* hexagonal GaPdMo (P-6m2, No. 187): PET-OMat-S (machine-learned potential) V/N 15 Å3/atom
* rhombohedral Sc2CF2 (R-3m, No. 166), (0001) in-plane biaxial strain of +2.25%: r2SCAN+D3(BJ) V/N 13 Å3/atom
* orthorhombic Au5Ti (Cmmm, No. 65), pressurized to 10 GPa: CHGNet 0.3.0 (machine-learned potential) V/N 17 Å3/atom
* rhombohedral Ge5SSe3Te (R3m, No. 160): HSE06 V/N 24 Å3/atom
* cubic AlPt3 (Pm-3m, No. 221), (110) in-plane biaxial strain of +1.6%: r2SCAN+SOC V/N 15 Å3/atom
* tetragonal GaRh6Mo (P4/mmm, No. 123): HSE06 V/N 14 Å3/atom
* LaAg2GeSi (I4mm), -1.2% biaxial strain in the (001) plane: SevenNet-0 (machine-learned potential) V/N 20 Å3/atom
* rhombohedral PbSb2S4 (R-3m, No. 166): r2SCAN+rVV10 V/N 25 Å3/atom
* cubic barium stannate (Pm-3m, No. 221): HSE06 V/N 14 Å3/atom [experimental value: volume = 13.87 Å³/atom (diffraction)]
* monoclinic TeBr3 (Cm, No. 8), pressurized to 1 GPa: rVV10 V/N 32 Å3/atom
* CaNiAg4 (P-6m2): BLYP V/N 21 Å3/atom
* hexagonal NaBC (P6_3/mmc, No. 194), (0001) in-plane biaxial strain of +1.5%: r2SCAN+D3(BJ)-ATM V/N 10 Å3/atom
* tetragonal LiCsSe (P4/nmm, No. 129): PET-OMat-S (machine-learned potential) V/N 30 Å3/atom
* orthorhombic CGe2Si2 (Imm2, No. 44): r2SCAN V/N 17 Å3/atom
* tetragonal Mg2Be2STe3 (P-4m2, No. 115): MACE-MPA-0 (machine-learned potential) V/N 26 Å3/atom
* Sn2PtS3Se3 (P3m1), at 2 GPa: optB88-vdW V/N 22 Å3/atom